First-principles data

According to r²SCAN, AgCu (space group P2_1/m) (-0.75% uniaxial strain along [001]) has an average volume per atom of 14.4 Å^3/atom.
At the PBEsol level, Pt5Au (space group Cmmm) shows an average volume per atom of 15.3 Å^3/atom.
According to r²SCAN, Bi2SSe2 (space group C2/m) has an average volume per atom of 30.1 Å^3/atom.
According to PBEsol, V2InO6 (space group C2/m) has an average volume per atom of 11.3 Å^3/atom.
When LiTaO3 (R3c) at ambient pressure is measured, the volume is 10.57 Å³/atom (293 K, diffraction). According to PBEsol, LiTaO3 (space group Pnma) (at 3 GPa) has an average volume per atom of 9.6 Å^3/atom.
At the r²SCAN level, Ba4PtLi (space group C2/m) shows an average volume per atom of 52.0 Å^3/atom.
Experiment gives CsZn4As3 (P4/mmm) a volume of 23.08 Å³/atom (200 K, diffraction). At the MS1 level, CsZn4As3 (space group P4/mmm) shows an average volume per atom of 23.5 Å^3/atom.
At the r²SCAN level, LaVS4 (space group I41/a) shows an average volume per atom of 23.8 Å^3/atom.
According to N12, Fe7Pt (space group I4/mmm) has an average volume per atom of 11.8 Å^3/atom.
According to r²SCAN, HfTi3Bi2P2 (space group P3m1) has an average volume per atom of 19.4 Å^3/atom.
According to MACE-MPA-0 (machine-learned potential), Zr2AlB (space group R-3m) has an average volume per atom of 18.0 Å^3/atom.
According to PET-OMAD-S (machine-learned potential), BaRhO3 (space group P6_3/mmc) has an average volume per atom of 14.0 Å^3/atom.